r2SCANh run on hexagonal diamond Si [P63/mmc] finished: calculated lowest direct band-gap energy E_dir = 1.830 eV [measured: Si (phase not stated): smallest direct gap 3.4 eV (4 K)]
DFT-PBE run on WMoSe3Te, sheet, +1.5% uniaxial strain along a shortest lattice vector, other dimensions held finished: calculated band-gap energy = 1.22 eV
PBE0@PBE run on PbSi2N4 [Pm] finished: calculated band-gap energy = 2.59 eV
DFT-PBEsol run on AgCu [P4/mmm], +3% [001] uniaxial strain, lateral dimensions fixed finished: calculated band-gap energy = 0.00 eV
DFT-r2SCAN run on Sb2Te3, free-standing 2D crystal finished: IP = 5.00 eV
PBE0@PBE run on SnGeSi2O8 [C2] finished: calculated band-gap energy = 6.12 eV
PET-OMat-S (machine-learned potential) run on SrZrTe6, free-standing 2D crystal, in-plane strain: -0.75%, biaxial finished: strain energy per atom = 1.518 meV atom⁻¹, avg. in-plane σ2D (tension > 0) = -1.400 N/m
DFT-PBE run on ScAl3B2N6 [P3m1], under 4 GPa finished: reciprocal of the direction-averaged inverse hole effective mass = 0.835 m0
DFT-PBEsol run on Ca6CN2Te [P4/mmm] finished: average volume per atom = 20.4 A^3/atom
PET-OMAD-S (machine-learned potential) run on Ga4PAs2Sb [Pmm2] finished: θD^el = 303.9 K
DFT-PBE run on cubic VN finished: calculated density = 6.185 g/cm^3, average distance from each atom to its closest neighbor = 2.058 Å, a-axis length = 4.116 Å, minimum distance from V to any other atom = 2.058 Å [measured: density 6.13 g/cm³ (298 K), a = 4.14 Å (fcc, 298 K)]
GFN1-xTB (tight binding) run on GeSi5 [P2/m], under 2 GPa finished: lowest zone-center optical phonon frequency (negative if imaginary) = 64.26 cm-1
DFT-PBE run on MgZnO2 [R3m], under biaxial strain of +2% in the (10-10) plane, other dimensions fixed finished: calculated band-gap energy = 1.49 eV [measured: MgZnO2 (alloy, P63mc): band gap 4.5 eV (film)]
DFT-PBE run on CsBaClBr2 [P4/mmm] finished: average volume per atom = 48.5 A^3/atom
DFT-PBEsol run on SnHfS2Se2, free-standing 2D crystal finished: ΔHf = -0.84 eV atom⁻¹
DFT-PBEsol run on Fe3Ga [Fm-3m], in the Fe3Si lattice finished: net magnetic moment μ = 1.39 μB per atom
DFT-PBEsol run on Co2Ni2SiGe [Pm], +0.75% strain applied along the [001] axis finished: a-axis length = 4.935 Å, unit-cell parameter b = 3.698 Å, cell length c = 7.149 Å, calculated density = 8.554 g/cm^3, average distance from each atom to its closest neighbor = 2.307 Å, minimum first-shell distance around Co = 2.245 Å
PBE+D3(BJ) run on WReS3Te [P3m1] finished: calculated density = 8.626 g/cm^3, average distance from each atom to its closest neighbor = 2.453 Å, a-axis length = 3.287 Å, cell length c = 12.22 Å, average distance from the Re site to its 6 nearest neighbors = 2.391 Å
WC run on MgSe2 [P63/mmc] finished: density of states within about 0.2 eV of the Fermi energy = 0.134 states/eV per atom
PBE+U run on Pb5Ti3Mn2O15 [Pmm2] finished: average volume per atom = 13.5 A^3/atom
CHGNet 0.3.0 (machine-learned potential) run on ScGaAl2O6 [R3], +3% equibiaxial strain in (0001) finished: lowest zone-center optical phonon frequency (negative if imaginary) = 166.2 cm-1
PBE+D3(BJ) run on BPO4 [P1], -3% equibiaxial strain in (001) finished: calculated lowest direct band-gap energy E_dir = 5.543 eV
vdW-DF run on Al2NP [P3m1] finished: average volume per atom = 15.8 A^3/atom
MACE-MPA-0 (machine-learned potential) run on Co2ZrSi2 [I4/mmm] finished: ΔHf = -0.81 eV atom⁻¹
DFT-r2SCAN run on Cd3ZnSe2Te2 [P3m1], -4.5% uniaxial strain along [0001] (remark: without LO-TO splitting) finished: top zone-centre optical mode = 226 cm-1
mBJ run on CdHg2Te3 [P3m1] finished: calculated lowest direct band-gap energy E_dir = 0.385 eV
DFT-PBEsol run on Cu2NiSn [Amm2], +2% biaxial strain in the (001) plane finished: density of states within about 0.2 eV of the Fermi energy = 0.432 states/eV per atom, strain energy per atom = 6.362 meV atom⁻¹, direction-averaged in-plane stress σip (positive for tension) = 3.974 GPa
DFT-r2SCAN run on chalcopyrite CuInSe2, +2.4% strain applied along the [110] axis (remark: doubtful: so small a gap may close between the k-points) finished: calculated band-gap energy = 0.03 eV [measured: unstrained CuInSe2 (chalcopyrite, I-42d): band gap 1.0 eV (298 K)]
SCAN run on α-Sr2VO4 [I4/mmm], +0.75% biaxial strain in the (110) plane finished: net magnetic moment μ = 0.14 μB per atom
DFT-PBEsol run on spinel MnO2, ferromagnetic configuration finished: average volume per atom = 10.7 A^3/atom [measured: MnO2 (P42/mnm): volume 9.21 Å³/atom (diffraction)]
PET-MAD-S 1.6 (machine-learned potential) run on AuGaS3 [Cc] finished: average volume per atom = 20.8 A^3/atom
DFT-HSE06 run on HfSnS4 [P21/m] finished: calculated lowest direct band-gap energy E_dir = 1.250 eV